Computed values

According to DFT (PBEsol), orthorhombic Ca4TiSiO8 [Cmmm] has a static dielectric constant of 27.
At the r2SCAN meta-GGA level, chalcopyrite CuInSe2 (+1.6% (110) biaxial strain) shows a calculated band gap Eg of 0.0 eV. When unstrained CuInSe2 (I-42d) is measured, the band gap is 1.0 eV.
According to DFT (PBEsol), tetragonal CrFe2Pd2 [I4/mmm] (P = 4.5 GPa) (remark: doubtful) has a lowest Γ-point phonon frequency excluding acoustic modes (imaginary reported as negative) of 105.7 cm-1.
According to r2SCAN meta-GGA, rhombohedral Y2Rh3Zn [R-3m] has a calculated density of 8.678 g/cc, a mean NN distance of 2.671 Å, an a-axis lattice constant of 5.532 Å, a lattice constant c of 11.95 Å and an average distance from the Y site to its 16 nearest neighbors of 3.155 Å.
According to SOGGA, trigonal AuGeSb [P3m1] has a volume per atom of 21 Å3/atom.
At the DFT (PBEsol) level, rhombohedral Hf2ZrC2 [R-3m] shows a lowest Γ-point phonon frequency excluding acoustic modes (imaginary reported as negative) of 92.40 cm-1, a basal-plane resistivity due to electron-phonon scattering at 300 K of 16.90 μΩ·cm, a ρc (phonon-limited, 300 K) of 30.12 μΩ·cm, a dimensionless electron–phonon coupling λel-ph of 0.208 and an electron mean free path λ (300 K) of 10.36 nm.
According to v2-sregTM, orthorhombic CoPdAgIn [Pmmm] (+1.5% [001]/[010] shear strain) has a net magnetic moment μ of 0.4 μB/atom.
According to HSE06 hybrid DFT, orthorhombic Cs4AgI3 [Cmmm] has a volume per atom of 60 Å3/atom.
According to HSE06 hybrid DFT, orthorhombic MoAl2 [Cmmm] (remark: without LO-TO splitting) has a highest-frequency Γ mode without LO–TO splitting of 424 cm-1.
According to rev-vdW-DF2, triclinic Mg2Cd2SeS3 [P1] has an electron effective mass of 0.18 m0.
According to HSE06 hybrid DFT, CsCl-type RhIn [Pm-3m] (+1.6% (110) biaxial strain) (remark: without LO-TO splitting) has a highest-frequency Γ mode without LO–TO splitting of 183 cm-1.
According to HSE06+BSE, orthorhombic GaAl2N3 [Imm2] (+2% (001) biaxial strain) has a n_BSE(589 nm) of 2.297. When GaAl2N3 (alloy, P63mc) is measured, the refractive index is 2.176 (film, in the basal plane, prism coupling at 632.8 nm).